Computed values

At the GGA-PBE level, LiYbW2O8 (No. 13) shows a net magnetization of 0.08 μ_B/atom.
According to r2SCAN0, Gd4GaSbS9 (No. 41) has a μ_spin(Gd) of 7.01 Bohr magnetons.
According to HSE06+D3, scheelite-type barium molybdate(VI) (remark: the highest of several in any direction) has a νLO(Γ) of 946 cm-1.
At the PBE, Reuss's bound, as under hydrostatic pressure level, szomolnokite (FeSO4·H2O) shows a bulk modulus of 42 GPa. As measured, it has a bulk modulus of 45.2 GPa (high-pressure XRD).
At the r²SCAN level, Tl2SeO4 (Pnma) shows a shear modulus (isotropic average) of 7.29 GPa, a tensile modulus (isotropic) of 19.9 GPa, an orientation-averaged Poisson's ratio of 0.364, a stiffness matrix element C11 of 36.8 GPa, a stiffness matrix element C12 of 18.4 GPa and a stiffness matrix element C13 of 15.7 GPa.
According to HSE06+D3, LaAu (No. 62) has a cell volume per atom of 26.1 Å³/atom.
At the PBE+D3 level, B19 TiPd (No. 51) shows a formation energy of -0.56 eV/atom.
At the GGA-PBE level, fangite (Tl3AsS4) shows a formation energy of -0.30 eV/atom.
According to HSE06, corrected for spin-orbit coupling, ICl (iodine chloride) (No. 14) (remark: it relaxed far from the starting structure) has a formation energy of -0.16 eV/atom. Experiment gives ICl (P21/c) a formation enthalpy of -8.44 kcal/mol (α, 298 K).
At the RPBE level, barringerite (diiron phosphide) shows a bulk modulus of 206 GPa. When it is measured, the bulk modulus is 165 GPa (powder).
According to r2SCANh, delafossite PdCrO2 has a formation energy of -1.75 eV/atom.
At the r2SCAN+rVV10 level, Heusler Cu2MnIn shows a crystal cohesive energy of 3.66 eV/atom.